DFT results

| Compound | Space group | Case | Functional | Result | experiment |
|---|---|---|---|---|---|
| β-cobalt | - | - | DFT (PBEsol) | spin polarisation of the electronic states near the Fermi level -68.47 %; largest single-site spin moment (m_max) 1.734 μ_B | Co (cubic close-packed (fcc), nanocrystalline, Fm-3m): ordered moment = 1.8 μB (film, 21.6 nm, for Co, 300 K, SQUID magnetometry) |
| HfZrGeSiO8 | I-4 | - | SevenNet-l3i5 (machine-learned potential) | compression modulus 219 GPa | - |
| ordered Sn0.375Si0.125Ge0.5 | P-43m | substitutional B on the Sn site, 1/12 substitution | DFT (PBE) | substitutional energy 1.12 eV | - |
| LaScNb2O8 | I-4 | - | DFT (PBEsol) | V/N 12.2 Å^3/atom | - |